Within rSCAN, CuInSSe in Pmm2 is found to have a theoretical smallest direct gap of 0.209 eV. In the lab, CuInSSe (alloy, I-42d) shows a band gap of 1.2 eV. Within PBE0, BaCaTi2O6 in Fm-3m is found to have a theoretical smallest direct gap of 3.987 eV. ordered Ge0.5Si0.5O2 in Cmmm (+1.5% [100] uniaxial strain) was studied in GW (G0W0@PBE), where its theoretical smallest direct gap equals 4.954 eV. antifluorite Be2C (-1.5% [111] uniaxial strain) was studied in TPSS, where its theoretical smallest direct gap equals 4.452 eV. Within DFT-PBEsol, ilmenite CdSnO3 in R-3 is found to have a theoretical smallest direct gap of 1.153 eV. As measured, it has a band gap of 3.07 eV (ilmenite). Within DFT-PBEsol, BaSrSnTiO6 in Pmmm is found to have a theoretical smallest direct gap of 2.946 eV. Within PBE0@PBE, rorisite (CaFCl) in P4/nmm ((100) biaxial strain, ε = +3.6%) is found to have a theoretical smallest direct gap of 7.931 eV. Within LAK, ordered Ge0.5Sn0.5O2 in Cmmm (+1.5% [010] uniaxial strain) is found to have a theoretical smallest direct gap of 1.908 eV. BaSrPb2O6 in Fm-3m (on the lattice of BaSrTi2O6) was studied in DFT-PBEsol (remark: doubtful: the gap is so narrow that the bands may be crossed or inverted), where its theoretical smallest direct gap equals 0.018 eV. PbCdS2 in I4/mcm was studied in DFT-r2SCAN, where its theoretical smallest direct gap equals 0.368 eV. Within GW (G0W0@PBE), ordered GaP0.5As0.5 in P-4m2 is found to have a theoretical smallest direct gap of 1.813 eV. In experiments on GaP0.5As0.5 (alloy, F-43m), the smallest direct gap is 2.04 eV (polycrystal, 1e+17 carriers per cm³, 300 K, electroreflectance). Hg4GeS6 in Cc ((001) biaxial strain, ε = -1.5%) was studied in HSE06@PBE, where its theoretical smallest direct gap equals 1.130 eV. rhombohedral CsGeBr3 was studied in GW (G0W0@PBE), where its theoretical smallest direct gap equals 2.437 eV. Within PBE0, GaAs ((110) biaxial strain, ε = +0.75%) is found to have a theoretical smallest direct gap of 1.315 eV. When unstrained GaAs (F-43m) is measured, the band gap is 1.51 eV (77 K, photoluminescence peak). Hf2SnO6 in I4/mmm (pressurized to 4 GPa) was studied in HSE06@PBE, where its theoretical smallest direct gap equals 3.714 eV. In6Ga2Se5S3 in P3m1 (-3% [1-100] uniaxial strain) was studied in HSE06@PBE, where its theoretical smallest direct gap equals 1.288 eV. Within GLLB-SC, BaBiO2Br in I4mm (+1% [110] uniaxial strain) is found to have a theoretical smallest direct gap of 4.349 eV. Within GW (G0W0@PBE), w-BAs ((0001) biaxial strain, ε = +2%) is found to have a theoretical smallest direct gap of 2.350 eV. Experimentally, unstrained BAs (zinc blende, F-43m) has a smallest direct gap of 4.12 eV (300 K, spectroscopic ellipsometry). BaSrZr2O6 in P4/mmm ((001) biaxial strain, ε = +3.6%) was studied in PBE0@PBE, where its theoretical smallest direct gap equals 5.868 eV. Within DFT (LDA), an atomically thin sheet of In6Se5S (in-plane ε_xx = ε_yy = +1.2%) is found to have a theoretical smallest direct gap of 1.592 eV. GaAlBAs3 in P3m1 ((0001) biaxial strain, ε = +1.6%) was studied in DFT (LDA), where its theoretical smallest direct gap equals 0.235 eV. ScCu2GaO4 in P-3m1 ((0001) biaxial strain, ε = -1.5%) was studied in DFT-HSE06, where its theoretical smallest direct gap equals 3.552 eV. Within DFT (LDA), AlB4N5 in Cm (at 8 GPa) is found to have a theoretical smallest direct gap of 2.261 eV. Within AM05, GaAl2BN4 in Pm (pressurized to 6 GPa) is found to have a theoretical smallest direct gap of 3.470 eV. Within HSE06@PBE, orthorhombic ZnGeN2 ((010) biaxial strain, ε = -2.4%) is found to have a theoretical smallest direct gap of 3.203 eV. In experiments on unstrained ZnGeN2 (Pna21), the band gap is 3.2 eV (powder, diffuse reflectance at room temperature). Within DFT-PBEsol, an atomically thin sheet of InSe is found to have a theoretical smallest direct gap of 1.771 eV. Within HSE06@PBE, an atomically thin sheet of MoO3 (in-plane ε_xx = ε_yy = -1.2%) is found to have a theoretical smallest direct gap of 3.954 eV. YSc2Ga3N6 in C2 ((010) in-plane biaxial strain of +1.5%, no out-of-plane cell relaxation) was studied in DFT-PBEsol, where its theoretical smallest direct gap equals 1.582 eV. Within optB88-vdW, Sr2TiSnO6 in Fm-3m (+2% biaxial strain in the (001) plane) is found to have a theoretical smallest direct gap of 3.023 eV. Within DFT (LDA), CsKMgSe2 in P-4m2 is found to have a theoretical smallest direct gap of 1.838 eV. CsAu in Pm-3m (-2.25% uniaxial deformation along [111], cell otherwise fixed) was studied in DFT-r2SCAN, where its theoretical smallest direct gap equals 1.415 eV. InGa2YN4 in P-42m was studied in DFT-HSE06, where its theoretical smallest direct gap equals 2.493 eV.